Calculated properties

[r2SCAN+rVV10] TeSe in P1, no. 1: cell volume per atom = 30.2 Å³/atom
[HSE06 with spin-orbit coupling where it matters, at 300 K] Ge6SiO8 in F-43m, no. 216: density of states effective mass for electrons mde with the HSE06 hybrid functional = 1.50 m_e
[r2SCAN+rVV10] Mg2SeS in R-3m, no. 166: density = 3.51 g cm⁻³, signed distance to the hull of all other phases (positive above) = 13 meV/atom, cohesion energy = 3.93 eV per atom
[DFT (r2SCAN)] BaCd11 in I41/amd, (111) surface: specific surface energy = 0.75 J m⁻²
[DFT (r2SCAN)] Co2BeSi in P4/mmm, no. 123: largest local moment = 0.43 Bohr magnetons, magnetization = 0.00 T, absolute DOS spin polarization at EF = 0.00 %, energy of the lowest non-ferromagnetic order relative to the ferromagnetic state = -9 meV per magnetic atom
[r2SCAN+rVV10] 3C-Ag, (111) facet: work function Φ = 4.51 eV; vs experiment: work function 4.62 eV (fcc, (111) face, 295 K, UPS secondary electron cut-off)
[DFT (r2SCAN)] ZrPd6Bi in Fm-3m, no. 225: shear modulus = 55 GPa, Young's modulus = 147 GPa
[DFT (r2SCAN)] VNi4Pt4 in I4/mmm, no. 139: cell volume per atom = 12.9 Å³/atom
[DFT (r2SCAN)] TiMoN2 in P-6m2, no. 187 (remark: the magnetic order is undecided): largest local moment = 0.16 Bohr magnetons, magnetization = 0.10 T, absolute DOS spin polarization at EF = 24 %, energy of the lowest non-ferromagnetic order relative to the ferromagnetic state = 0.2 meV per magnetic atom
[r2SCAN+rVV10] HoBiS3 in Pnma: density = 6.85 g cm⁻³, signed distance to the hull of all other phases (positive above) = 6 meV/atom
[the study of doping limits (r2SCAN, against HSE06's band edges)] Cs2ZrO3 in Cmcm: E_CBM − E_pin for n-type doping = 0.801 eV
[DFT (r2SCAN)] Zr2Tc in Cmcm: heat of formation = -0.31 eV per atom
[DFT (r2SCAN)] Mg3Nb4O12F2 in R-3m, no. 166: density = 4.20 g cm⁻³, signed distance to the hull of all other phases (positive above) = 223 meV/atom, cohesion energy = 6.07 eV per atom
[DFT (r2SCAN)] Sc6Ni5Ru in Cmmm, no. 65: density = 5.85 g cm⁻³, signed distance to the hull of all other phases (positive above) = 6 meV/atom, cohesion energy = 4.98 eV per atom, Fermi-level density of states = 0.63 per eV per atom
[DFT (r2SCAN)] Bi8NiSi7O28 in P1, no. 1: largest local moment = 1.74 Bohr magnetons, magnetization = 0.04 T
[DFT (r2SCAN)] Cs8Hg7TiH8F48 in Cm, no. 8: B0 = 17 GPa
[DFT (r2SCAN)] Cs2CoO3 in Cmce: largest local moment = 2.75 Bohr magnetons, magnetization = 0.00 T, energy of the lowest non-ferromagnetic order relative to the ferromagnetic state = -301 meV per magnetic atom
[DFT (r2SCAN)] Ti8CN4 in P-4m2, no. 115: heat of formation = -1.44 eV per atom
[DFT (r2SCAN)] W in Pm-3n, (321) surface: work function Φ = 4.36 eV; vs experiment: W (phase not stated): work function 4.5 eV ((321) face, 78 K, field emission)
[DFT (r2SCAN)] YZr5N4 in C2/m, dilute Ba solute: solution energy of Ba relative to its pure element = 2.88 eV, ΔH_sol(Ba) at saturation = 2.88 eV, ΔV per Ba atom = 9.2 Å3
[r2SCAN+rVV10] α-Ga4GeO8: electron band mass = 0.29 m_e
[a learned potential, on slabs that it relaxed and DFT didn't] Ca2CrNbO6 in P21/c, no. 14: average surface energy of the equilibrium crystal shape from slabs relaxed with a machine-learned potential rather than DFT = 1.63 J m⁻², relative area of the predominant {hkl} family on the equilibrium crystal shape (ECS), from MLIP-optimized slabs without DFT reoptimization = 21 %, Wulff shape flatness (MLIP-relaxed slabs, no DFT relaxation) = 1.02, elongation of the Wulff construction from slabs optimized with a machine learning interatomic potential but not with DFT = 1, ECS sphericity from MLFF-relaxed slabs without DFT relaxation = 0.947
[DFT (PBEsol)] LaMn4Si2 in Cmmm, no. 65: cell volume per atom = 14.3 Å³/atom
[DFT (r2SCAN)] Sc3ZnGa2 in Cmcm, no. 63, (113) facet: work function Φ = 3.83 eV